DFT results

Task: estimate the PBE0 result for cubic AlIn₃P₄ in P-43m, #215 (-1% uniaxial strain along [111]).
Answer: theoretical energy gap 2.69 eV
As measured, AlIn3P4 (alloy, P63mc) has a band gap of 2.05 eV (nanostructure, 300 K, cathodoluminescence).

Task: estimate the B3LYP result for MgZn4S4Te in P1.
Answer: theoretical energy gap 3.43 eV

Task: estimate the GLLB-SC result for monoclinic Zn₅Se₃STe in Cm, #8 (+2% biaxial strain in the (001) plane).
Answer: theoretical energy gap 1.81 eV

Task: estimate the DFT-HSE06 result for monoclinic CsGaTe₂ in C2, #5.
Answer: theoretical energy gap 2.27 eV